First-principles data

Compound, Symmetry, System, observed, Theory, Remark, Result
Sr2Ag2PSb, P-6m2, at 0.5 GPa, -, HSE12, -, average volume per atom 25.9 Å^3/atom
intermetallic VMo5Sn2, "P-4m2, tetragonal", -, -, revTPSS, doubtful: it includes the strain energy of another functional's geometry, formation energy -0.09 eV atom⁻¹
intermetallic ScTiCoZn, "P4mm, tetragonal", -, -, r²SCAN, -, total magnetic moment per atom 0.14 μ_B/atom
TaPt3Se8 (tantalum platinum selenide), "C2/m, monoclinic", -0.8% uniaxial deformation along [001], -, rVV10, -, average volume per atom 22.8 Å^3/atom
Mo3InO9 (molybdenum indium oxide), "P6mm, hexagonal", -, -, optB88-vdW, -, total magnetic moment per atom 0.06 μ_B/atom
Cd5OTe4, "I-4m2, tetragonal", under 0.5 GPa, -, AK13, -, hole effective mass (harmonic mean over directions) 1.196 m0
anti-K2NiF4-type Ca4Bi2O, -, -, -, HSE12, -, calculated lowest direct bandgap 2.046 eV
α-sodium monouranate, -, strained +3% in shear between [100] and [010], -, DD-RSH-CAM, -, calculated lowest direct bandgap 6.049 eV
MoInOF2, "P4/mmm, tetragonal", -, -, SevenNet-l3i5 (machine-learned potential), -, lowest optical-branch frequency at the BZ center (negative for an imaginary mode) -128.6 cm⁻¹
L12 VPd3, -, +1.5% uniaxial deformation along [001], -, PBEsol+DMFT, -, calculated band gap Eg 0.00 eV
C6Al2Cl10N2Se4, "P-1, triclinic", -, -, rVV10, -, average volume per atom 23.0 Å^3/atom
Cr3Pt7, C2/m, -, -, GGA-PBEsol, -, average volume per atom 14.3 Å^3/atom
pyrochlore lanthanum stannate, -, +1.5% uniaxial deformation along [110], "unstrained La2Sn2O7 (pyrochlore, Fd-3m): band gap 4.3 eV", HSE06, -, calculated lowest direct bandgap 4.373 eV; strain energy per atom 2.050 meV/atom; uniaxial stress σ (positive in tension) 3.277 GPa
C8H12, C2/c, -, -, PBEsol+D3(BJ), doubtful, hole effective mass (harmonic mean over directions) 4.870 m0
Rb3ErV2O8 (rubidium erbium vanadium oxide), "P-3m1, trigonal", -, -, mBEEF, not the ground state, highest spin moment of any atom 2.791 μ_B
C2H6Br2SSe, "P21/c, monoclinic", under 0.5 GPa, "C2H6Br2SSe (P21/c) at ambient pressure: volume 14.88 Å³/atom (100 K, diffraction)", r2SCAN+D3(BJ)-ATM, -, average volume per atom 14.5 Å^3/atom
MgCd3Zn2Se6, P3m1, -, -, GGA-PBEsol, -, bulk modulus B 54 GPa
C2F6Hg2O6S2, "P-1, triclinic", under 3 GPa, -, HSE06+D3(BJ), -, calculated band gap Eg 4.90 eV
C4H8N2O4, C2/m, -, -, PBEsol+D3, doubtful: it includes the strain energy of another functional's geometry, formation energy -0.64 eV atom⁻¹
AgCr4MnSe8 (silver chromium manganese selenide), "F-43m, cubic", "(001)-plane biaxial strain: -2.4%, cell clamped out of plane", -, GGA-PBEsol, -, nearest-neighbor distance averaged over all atoms 2.428 Å; shortest Ag–X distance (X in the first shell) 2.465 Å; longest Ag bond length in the first coordination shell 2.465 Å
intermetallic Cd7Sn2, "P-31m, trigonal", -, -, MACE-MPA-0 (machine-learned potential), -, elastic tensor component C44 8.86 GPa; ν_VRH 0.452; longitudinal sound velocity vl (polycrystalline) 2.295 km/s; S-wave velocity of the polycrystalline material 0.681 km/s; θD^el 79.64 K
Zn2GeO4 (zinc orthogermanate), "I-42d, tetragonal", -, Zn2GeO4 (R-3): volume 13.41 Å³/atom (diffraction), MACE-MPA-0 (machine-learned potential), -, average volume per atom 12.6 Å^3/atom
Cs3AuGe4, Pmmn, +1.2% biaxial strain in the (001) plane, unstrained Cs3AuGe4 (Pmmn): volume 35.69 Å³/atom (diffraction), MACE-MPA-0+D3(BJ) (machine-learned potential), -, average volume per atom 36.6 Å^3/atom
intermetallic FePdAl2, "P4/mmm, tetragonal", keeping the FeNiAl2 lattice, -, HSE12s, without LO-TO splitting, top zone-centre optical mode 525 cm⁻¹
B2 AgZn, -, -, volume 15.72 Å³/atom (diffraction), MACE-MPA-0 (machine-learned potential), -, average volume per atom 16.1 Å^3/atom
MnFeV3O10 (manganese iron vanadium oxide), "C2/m, monoclinic", -, -, PBE+U, -, total magnetic moment per atom 0.00 μ_B/atom
Zr4TaN4, I4/m, -, -, PET-OMAD-S (machine-learned potential), -, average volume per atom 12.7 Å^3/atom
Cd4In2AsPN8, Pm, -, -, GGA-PBEsol, -, average volume per atom 13.8 Å^3/atom
CuAlSSe, "Pc, monoclinic", "P1 configuration, 50% heteroatomic pairs", -, M05, -, calculated band gap Eg 3.84 eV
CoB (cobalt monoboride), "Pnma, orthorhombic", +1.5% equibiaxial strain in (100), -, TM, -, spectral reflectance at 589 nm 60.41 %; n(589 nm) 2.844; extinction coefficient at 589 nm 3.736; n(193 nm) 2.065; extinction coefficient at 193 nm 1.949
Sn3CdS4 (tin cadmium sulfide), "Pm-3m, cubic", -, -, LDA, -, lowest optical-branch frequency at the BZ center (negative for an imaginary mode) 47.07 cm⁻¹
In2GaP3 (indium gallium phosphide), "P-4m2, tetragonal", -, -, GGA-PBEsol, -, hole effective mass (harmonic mean over directions) 0.145 m0